Co2 Si1 (P63/mmc) / SevenNet-0 (machine-learned potential) / E_f: -0.4 eV/atom; vs lab value: Co2 Si1 (Pnma): formation enthalpy -27.6 kcal/mol (298 K, listed as formation energy)
ordered Mg0.5Zn0.5GeO3 (Cm) / PBE (remark: doubtful: it includes the strain energy of another functional's geometry) / E_f: -1.6 eV/atom
CsCl-type FeSi / PBE / E_f: -0.5 eV/atom; vs lab value: FeSi (P213): formation enthalpy -19.2 kcal/mol, or -0.416 eV/atom (298 K, listed as formation energy)
ordered Na0.5Li0.5AgTe (P-3m1) / PBE / E_f: -0.5 eV/atom
antiperovskite Sc3AlC (Pm-3m) / PBE / E_f: -0.6 eV/atom
NaLiNb2O6 (R3) / PBE / E_f: -2.5 eV/atom
Ag3 Li3 Sn2 (Pmm2) / r2SCAN (remark: doubtful: it includes the strain energy of another functional's geometry) / E_f: -0.2 eV/atom
Ba2 O6 Pb1 Ti1 (Amm2) / PBEsol / E_f: -2.5 eV/atom
As1 Ta1 (P-6m2) / PBEsol / E_f: -0.6 eV/atom
cubic PbZrO3 (Pm-3m), started as Pmmm / LDA (remark: doubtful: it includes the strain energy of another functional's geometry) / E_f: -2.8 eV/atom
beta-NaS (P63/mmc) / PBE (remark: doubtful: it includes the strain energy of another functional's geometry) / E_f: -0.8 eV/atom; vs lab value: formation enthalpy -398 kJ/mol for Na2S2 (powder, 298.15 K, experimental value quoted from the National Bureau of Standards tables)
Mo1 S1 Se1, 2D form / SCAN / E_f: -0.8 eV/atom
Al4 N5 Y1 (I4/mmm) / r2SCAN / E_f: -1.3 eV/atom
Ag3 Au3 Sn2 (Pm) / PBEsol / E_f: -0.1 eV/atom
Al3 B3 N8 Sc2 (Pm) / MACE-MPA-0 (machine-learned potential) / E_f: -1.1 eV/atom
O4 Se2 Si3 (C2) / PBE / E_f: -1.8 eV/atom
Ru2CoNiSi8 (P2/m) / r2SCAN+rVV10 (remark: doubtful: it includes the strain energy of another functional's geometry) / E_f: -0.3 eV/atom
Cs2O (Pnma) / PBEsol / E_f: -1.0 eV/atom; vs lab value: Cs2O (R-3m): formation enthalpy -82.1 kcal/mol, or -1.19 eV/atom (298 K)
rock-salt SrO (Fm-3m) / PBE+D3 / E_f: -2.8 eV/atom; vs lab value: formation enthalpy -592 kJ/mol, or -3.068 eV/atom (NaCl type, 298 K)
SbNbF8 (Cmmm) / PBE (remark: doubtful: it includes the strain energy of another functional's geometry) / E_f: -2.7 eV/atom
ordered Zr0.5Ti0.5Ge (P2/m) / LAK / E_f: -0.4 eV/atom
Ge1 O3 Sr1 (R32) / r2SCAN / E_f: -2.1 eV/atom
Ga1 N6 Sc5 (P-3m1) / MACE-MPA-0 (machine-learned potential) / E_f: -1.6 eV/atom
Sb1 Sc3 Se3 Te3 (Cm) / PBEsol / E_f: -1.1 eV/atom